DFT results

When Au2CoAl (P3m1) (at 2.5 GPa) is calculated with SCAN, the magnetic moment per atom is 0.35 μ_B/atom. We ran DFT-PBEsol on TiTaSi₂ (P4/mmm, No. 123) and found that its volume is 16.3 Å³/atom. When layered alpha-lithium aluminate is calculated with rev-vdW-DF2, the volume is 8.2 Å³/atom. Measurements on LiAlO2 (P41212) find a volume of 10.52 Å³/atom (diffraction). We ran DFT-PBE on Pt₂Si₃ (P6₃/mmc, No. 194) (under biaxial strain of +0.8% in the (0001) plane) and found that its computed bandgap is 0.00 eV. When InAl₂As₃ (I4̄m2, No. 119) is calculated with GFN1-xTB (tight binding) (remark: doubtful: it relaxed to a cell whose proportions differ from the given one's by over 8%), the volume is 23.0 Å³/atom. We ran Stillinger-Weber (force field) on ordered Cd₀.₆Zn₀.₄S₀.₆Se₀.₄ (Cm, No. 8) and found that its G_Hill is 35.45 GPa, its VRH-averaged elastic modulus E is 90.62 GPa, its Poisson's ratio (Voigt–Reuss–Hill average) is 0.278, its longitudinal wave velocity of the polycrystalline aggregate is 4.790 km s⁻¹, its aggregate shear-wave velocity VS is 2.655 km s⁻¹ and its Debye temperature (elastic) is 305.9 K. When BaPbS2 (R-3m) (-3% uniaxial strain along [11-20]) is calculated with hybrid DFT (HSE06), the computed lowest direct bandgap is 2.471 eV. When a 2D form of tantalum disulfide (biaxial in-plane strain ε = +0.8%) is calculated with BLYP, the softest optical mode frequency at q = 0 (negative if unstable) is 160.8 cm⁻¹. When ordered Ge₀.₂₅Si₀.₇₅ (P4̄m2, No. 115) (under biaxial strain of +1% in the (100) plane) is calculated with DFT-PBE, the softest optical mode frequency at q = 0 (negative if unstable) is 125.3 cm⁻¹. We ran MACE-MPA-0 (machine-learned potential) on Ge₂Sc₂SeTe₄ (Cm, No. 8) and found that its softest optical mode frequency at q = 0 (negative if unstable) is -64.00 cm⁻¹. When wurtzite gallium nitride (P6₃mc, No. 186) is calculated with DFT-PBEsol, the G_Hill is 106.9 GPa, the VRH-averaged elastic modulus E is 270.7 GPa, the elastic constant C11 is 351.1 GPa, the elastic constant C12 is 135.7 GPa and the elastic constant C13 is 95.21 GPa. In the lab, it shows a shear modulus of 118 GPa, a Young's modulus of 294 GPa, a C11 of 390 GPa (wurtzite), a C12 of 145 GPa (single crystal, 300 K) and a C13 of 106 GPa (wurtzite, single crystal, bulk). We ran DFT-PBE on Ba₂NdIn (Fm3̄m, No. 225) (in the Sr₂NdIn lattice) and found that its DOS within ~0.2 eV of EF is 2.349 states/eV per atom, its average Fermi velocity is 1.260 10⁵ m/s, its spin polarisation of the electronic states near the Fermi level is 60.06 % and its largest single-site spin moment (m_max) is 3.412 Bohr magnetons. We ran MACE-MPA-0 (machine-learned potential) on orthorhombic platinum monogermanide and found that its volume is 16.8 Å³/atom. In experiments on it, the volume is 16.08 Å³/atom (diffraction). When HfSi₂O₆ (C222, No. 21) is calculated with HSE06@PBE, the computed lowest direct bandgap is 6.966 eV. When a sheet of Sb2S3 (+0.8% uniaxial strain along a shortest lattice vector) is calculated with PBE+D4, the EA is 5.03 eV. When a 2D form of W₃Se₅Te is calculated with DFT-PBEsol (remark: doubtful), the EA is 3.33 eV. When PbCdSSe (Pmm2, No. 25) is calculated with DFT-PBEsol (remark: doubtful), the mh* (harmonic average over directions) is 0.701 m₀. We ran rVV10 on cadmium iodide (P4₂/nmc, No. 137) and found that its volume is 41.0 Å³/atom. Experiment gives CdI2 (P3m1) a volume of 35.45 Å³/atom (diffraction). We ran MS2 on HfZr₂Ti₃N₆ (P3m1, No. 156) (remark: doubtful: it includes the strain energy of another functional's geometry) and found that its enthalpy of formation is -1.81 eV/atom. We ran PET-OMat-S (machine-learned potential) on 21R-SiC (R3m) (+1.6% biaxial strain in the (10-10) plane) and found that its volume is 10.8 Å³/atom. In experiments on unstrained SiC (P3m1), the volume is 10.34 Å³/atom (diffraction). When VNi₄As₂ (P4₂/mnm, No. 136) is calculated with DFT-PBE, the largest single-site spin moment (m_max) is 1.880 Bohr magnetons. When ordered Cd₀.₂Mg₀.₈S₀.₂Se₀.₈ (Imm2, No. 44) is calculated with HSE06@PBE, the computed lowest direct bandgap is 3.041 eV. When Mn₃FeNi₄ (P4/mmm, No. 123) (under biaxial strain of +2% in the (001) plane) is calculated with PET-OMat-S (machine-learned potential), the elastic strain energy is 1.417 meV atom⁻¹ and the average of the two in-plane principal stresses (tension taken as positive) is 0.838 GPa. We ran DFT (LDA) on BaCr₂As₂ (I4/mmm, No. 139) and found that its magnetic moment per atom is 0.00 μ_B/atom. We ran PET-OMat-S (machine-learned potential) on ScAuCdAl (F4̄3m, No. 216) and found that its softest optical mode frequency at q = 0 (negative if unstable) is 97.71 cm⁻¹. We ran CHGNet 0.3.0 (machine-learned potential) on NiPd (P3̄m1, No. 164) (-1.5% strain along the [112̄0] axis, no transverse cell relaxation) and found that its elastic strain energy is 2.822 meV atom⁻¹ and its uniaxial stress (tension positive) is -4.554 GPa. When CdCl2-type nickel chloride (under biaxial strain of -1.5% in the (0001) plane) is calculated with DFT (r2SCAN), the magnetic moment per atom is 0.67 μ_B/atom. We ran DFT-PBEsol on AuBiSe₄ (P2/m, No. 10) and found that its DOS within ~0.2 eV of EF is 0.186 states/eV per atom. We ran revTPSS on CsAuBr₃ (C2/m, No. 12) (remark: doubtful: it includes the strain energy of another functional's geometry) and found that its enthalpy of formation is -0.94 eV/atom. We ran MACE-MPA-0+D3(BJ) (machine-learned potential) on K2MnS2 (Ibam) (+1.6% uniaxial strain along [100], other dimensions held) and found that its elastic strain energy is 0.771 meV atom⁻¹ and its uniaxial stress (tension positive) is 0.571 GPa. When ordered W₀.₇₅Mo₀.₂₅O₃ (P4/mmm, No. 123) is calculated with DFT-PBE, the volume is 14.1 Å³/atom. When VTiCN (R3m, No. 160) (+2.4% axial strain in the [0001] direction) is calculated with DFT (r2SCAN), the volume is 9.4 Å³/atom.